DFT (r2SCAN) predicts that Al5Mn4Ni (P4/mmm) ((100)-plane biaxial strain: -2%) has a net magnetization of 1.0 Bohr magnetons per atom. In the lab, unstrained Ni0.2Mn0.8Al (alloy, Pm-3m) shows a saturation moment per atom of 0.62 μB (4 K, vibrating sample magnetometry).

MVS predicts that LuO6RuSr2 (P4/mmm) (remark: not the ground state) has a net magnetization of 0.3 Bohr magnetons per atom.

HSE06+D3(BJ) gives HfZrVS6 (R3) a net magnetization of 0.1 Bohr magnetons per atom.

hybrid DFT (HSE06) gives Cu2FeMnTe4 (P-42m) a net magnetization of 0.1 Bohr magnetons per atom.

LAK predicts that CoAs2O6 (P-31m) has a net magnetization of 0.3 Bohr magnetons per atom.

hybrid DFT (HSE06) gives LaMnRuSi2 (F222) a net magnetization of 0.7 Bohr magnetons per atom.

DFT (r2SCAN) gives NiO3V (R-3) a net magnetization of 0.6 Bohr magnetons per atom.

DFT (r2SCAN) predicts that LuMn2Si2 (I4/mmm) has a net magnetization of 0.9 Bohr magnetons per atom.

hybrid DFT (HSE06) gives CoFe3MnPt (Pmm2) (keeping the MnFe3PtPd lattice) a net magnetization of 2.6 Bohr magnetons per atom.

DFT-PBEsol predicts that LiCrO2 (lithium chromite) (C2/m) ((001)-plane biaxial strain: -1.5%) has a net magnetization of 0.0 Bohr magnetons per atom.

optPBE-vdW gives CoNi3Ge2 (P3m1) (on the lattice of PtNi3Ge2) a net magnetization of 0.0 Bohr magnetons per atom.

vdW-DF2 gives CoPb2 (Fddd) a net magnetization of 0.0 Bohr magnetons per atom.

DFT (r2SCAN) gives Al2Cu4NbTi (P4/mmm) (remark: doubtful) a net magnetization of 0.2 Bohr magnetons per atom.

optB86b-vdW+U+SOC predicts that Al2CeNi (Cmcm) has a net magnetization of 0.1 Bohr magnetons per atom.

DFT-PBEsol predicts that Al2Mg2MnS6 (C2/m) has a net magnetization of 0.5 Bohr magnetons per atom.

MGGAC gives MnSe2 (manganese diselenide) (P-3m1) (uud state) a net magnetization of 0.3 Bohr magnetons per atom. In the lab, MnSe2 (P-3m1) shows a saturation moment per atom of 1.3 μB (monolayer, film, approximate, MBE-grown on GaSe-seeded GaAs).

sX-LDA predicts that KO8Se2V (C2/m) (keeping the KVS2O8 lattice) has a net magnetization of 0.2 Bohr magnetons per atom.

DFT-PBEsol predicts that NiP3Rh4Sr2 (P-4m2) has a net magnetization of 0.0 Bohr magnetons per atom.

SCAN+rVV10 gives FeHf3Ru2 (P4/mmm) (at a pressure of 12 GPa) a net magnetization of 0.0 Bohr magnetons per atom.

HISS gives Pt2S6V (R-3) (alternating spin-up and spin-down (10-10) planes) a net magnetization of 0.0 Bohr magnetons per atom.

DFT-PBEsol predicts that L12-ordered CoPt3 (under uniaxial strain of +0.5% in the [001] direction) has a net magnetization of 0.7 Bohr magnetons per atom. Measurements on unstrained Co0.25Pt0.75 (Pm-3m) find a saturation moment per atom of 0.7 μB.

hybrid DFT (HSE06) gives Fe2P2O7 (C2/m) (+0.5% uniaxial strain along [010]) a net magnetization of 0.7 Bohr magnetons per atom.

DFT-PBEsol predicts that Cr2NiO6Sn (R3) has a net magnetization of 0.4 Bohr magnetons per atom.

DFT-PBEsol gives Co3Ni (P-6m2) a net magnetization of 1.4 Bohr magnetons per atom.